Calculated properties

With DFT (PBE), we obtain for the (010) surface of Pt3S2Se4 in Cm (5.6 Å film) a WF of 5.37 eV.

Calculations on the (100) tetragonal Li2 Sn5 surface in P4/mbm (5.1 Å film) with DFT (PBE) yield a N(E) within ~0.2 eV of E$_F$ of 0.418 states/eV per atom.

With optB88-vdW, we obtain for a Fe$_\text{Al}$ center (site 4 of 4) in rhombohedral Al4 P3 Sb1 in R3m (1 in 16) (remark: doubtful: it includes the strain energy of another functional's geometry) a substitutional energy of 2.25 eV.

With DFT-LDA, we obtain for the (110) surface of Au in Im-3m (6.9 Å film) a WF of 5.63 eV. In the lab, Au (fcc, Fm-3m) shows a work function of 5.37 eV ((110) face).

With r2SCAN+D3(BJ), we obtain for the (111) cubic Ca2 Si1 surface in Fm-3m (4.1 Å film) a calculated bandgap of 0.88 eV. In the lab, bulk Ca2 Si1 (Pnma) shows a band gap of 0.9 eV (298 K).

With DFT (r2SCAN), we obtain for a nanosheet of Bi1 Sb1 Te3 an E$_{vac}$ − E$_{VBM}$ of 5.37 eV.

With DFT-LDA, we obtain for a neutral Ga-on-Al antisite in InGaAl2Sb4 in I-42m (32-atom cell) a calculated widest band gap in the vicinity of the Fermi level of 0.580 eV and a calculated highest occupied to lowest unoccupied eigenvalue gap of 0.580 eV.

Calculations on rhombohedral Cd1 Mg1 O6 Sn2 in R3 with MACE-MPA-0 (machine-learned potential) yield a bulk modulus B of 134 GPa.

Calculations on a P$_\text{N}$ center in hexagonal GaN (1 in 18) with DFT (PBEsol) yield a cell parameter a of 3.216 Å, a c lattice constant of 5.248 Å, an average nearest-neighbor distance at the 4-coordinate dopant site of 2.207 Å and a lattice volume change on a per-atom basis of 3.457 %.

With DFT (PBEsol), we obtain for the (100) monoclinic Au2 Cu1 Pt3 surface in C2/m (8.5 Å film) a WF of 5.41 eV.

With DFT (PBE), we obtain for a nanosheet of 1T-TiSe$_2$ (2 layers) a WF of 5.36 eV.

Calculations on the (010) surface of Sn2GeSi in Cm (11.0 Å film) with DFT-LDA yield a WF of 4.30 eV.

Calculations on a nanosheet of Hf2 S6 Sn1 with RPBE yield an electron affinity of 5.26 eV.

Calculations on a neutral Cd vacancy in wurtzite CdS in P63mc (36-atom cell) with DFT (PBE) yield a mean outward relaxation of the nearest neighbours around the defect of -0.025 Å and a maximum displacement of a host atom from its unrelaxed position of 0.073 Å.

With DFT (PBE), we obtain for I substituting for Se in a sheet of SnSeTe (14.3% I) (remark: doubtful) a WF of 5.21 eV.

With rev-vdW-DF2, we obtain for TlF-I in P4/nmm an electron band mass of 0.36 m₀.

Calculations on orthorhombic Ge1 O4 Sn1 in Cmmm with hybrid DFT (HSE06) yield a calculated bandgap of 2.44 eV.

With DFT (PBEsol), we obtain for tetragonal Br1 N3 Sn1 Ti2 in P4/mmm a formation energy from the elements of -0.77 eV/atom.

Calculations on a slab model of the (001) surface of Pt (about 10 Å thick, with Cu for the outermost Pt) with DFT (PBE) (remark: doubtful) yield a N(E) within ~0.2 eV of E$_F$ of 1.244 states/eV per atom.

With DFT (PBEsol), we obtain for the (010) surface of MgAl5 in C2/m (8.8 Å film) a N(E) within ~0.2 eV of E$_F$ of 0.438 states/eV per atom.

Calculations on trigonal Ga2 S1 Se1 in P3m1 with PET-MAD-S 1.6+D3(BJ) (machine-learned potential) yield a mean atomic volume of 22.8 Å³ per atom.

With hybrid DFT (HSE06), we obtain for the (110) anatase TiO$_2$ surface in I4$_1$/amd (9.3 Å film) a calculated minimum direct band gap of 3.822 eV. Experiment gives bulk TiO2 (anatase, I41/amd) a smallest direct gap of 3.98 eV (experiment quoted from earlier work).

Calculations on 4H-ZnS (under +2.4% of biaxial strain in the (0001) plane) with DFT (PBE) yield a calculated widest band gap in the vicinity of the Fermi level of 1.831 eV and a calculated highest occupied to lowest unoccupied eigenvalue gap of 1.831 eV. Experiment gives unstrained ZnS (4H, P63mc) a band gap of 3.85 eV.

With SevenNet-l3i5+D3(BJ) (machine-learned potential), we obtain for monoclinic Ge1 Mg2 N4 Si1 in Pc a mean atomic volume of 11.2 Å³ per atom.